First-principles data

Calculations on ScAsO3 (R3m) with r²SCAN yield an energy of formation of -2.53 eV per atom. Calculations on rhombohedral Sb2Se2S (R-3m, no. 166) with HSE yield a calculated least direct gap of 0.31 eV. Experimentally, Sb2Se2S (alloy, Pnma) has a band gap of 1.25 eV (nanostructure, optical absorption). Calculations on Ba2Sr2As2O (I4/mmm) with HSE yield a calculated band gap of 1.21 eV. Calculations on CeCu2Si2 (I4/mmm) with r²SCAN yield a bulk modulus of 113 GPa. Experimentally, it has a bulk modulus of 120 GPa.